[r²SCAN] ZrLuBa₂O₆ (C2/m) (remark: without LO-TO splitting): highest-frequency Γ mode without LO–TO splitting = 725 cm^-1
[PBEsol on HSE06 bands + spin-orbit coupling] ordered Mg₀.₅Zn₀.₅O (Pmn2₁), biaxial ε∥ = -0.8%, (001) plane: mean mobility of electrons over crystal directions at 300 K = 246.7 cm²/Vs, electron mobility (strain-plane average, 300 K) = 254.4 cm²/Vs, 300 K electron mobility, perpendicular to the plane of strain = 231.2 cm²/Vs
[LDA] Rh₂LaB₂N (I4/mmm): density of states within about 0.2 eV of the Fermi energy = 0.168 states/eV per atom
[vdW-DF-C09] PbCs₂Sb₂ (Ibam): E_form = -0.39 eV/atom
[HSE06] HfNi2Si2 (I4/mmm): volume = 13.4 Å3/atom
[OFR2] WGe₂ (I4/mmm), biaxial ε∥ = -1%, (001) plane: volume = 14.7 Å3/atom
[PBEsol] LaSc2Ga3 (P4/mmm) (remark: without LO-TO splitting): highest-frequency Γ mode without LO–TO splitting = 228 cm^-1
[r2SCAN+SOC] ordered LiSn₀.₅Ge₀.₅SeS (Fmm2): E_form = -0.82 eV/atom
[HSE12s] TaWCo4 (Cmmm), on the lattice of TaWMo4: density of states within about 0.2 eV of the Fermi energy = 0.570 states/eV per atom, spin polarization near EF = 0.30 %, highest spin magnetic moment among all atomic sites = 2.124 μ_B
[rSCAN] TiSiC₂ (R3m), -0.5% strain applied along the [0001] axis: volume = 11.6 Å3/atom
[r2SCAN+D3(BJ)-ATM] Mg4Cd2Te3S3 (P1): E_form = -1.11 eV/atom
[OFR2] famatinite-type Cu₃AsSe₄, -0.8% strain applied along the [001] axis: volume = 21.0 Å3/atom
[BLYP] RhCr (Pmma), pressure: 2 GPa: calculated bandgap energy = 0.00 eV
[GFN1-xTB (tight binding)] hexagonal-diamond Ge, biaxial ε∥ = +1.2%, (112̄0) plane (remark: without LO-TO splitting): highest-frequency Γ mode without LO–TO splitting = 230 cm^-1 [observed: unstrained Ge (4-layer polytype, P63/mmc): highest zone-centre phonon = 299 cm⁻¹ (powder, Raman)]
[PBEsol] Ni₂BaSi₂O₇ (I4/mmm) (remark: not the ground state): E_form = -1.91 eV/atom
[r²SCAN] CoMo₃ (Pm3̄n) (remark: doubtful): net magnetic moment μ = 0.55 μB/atom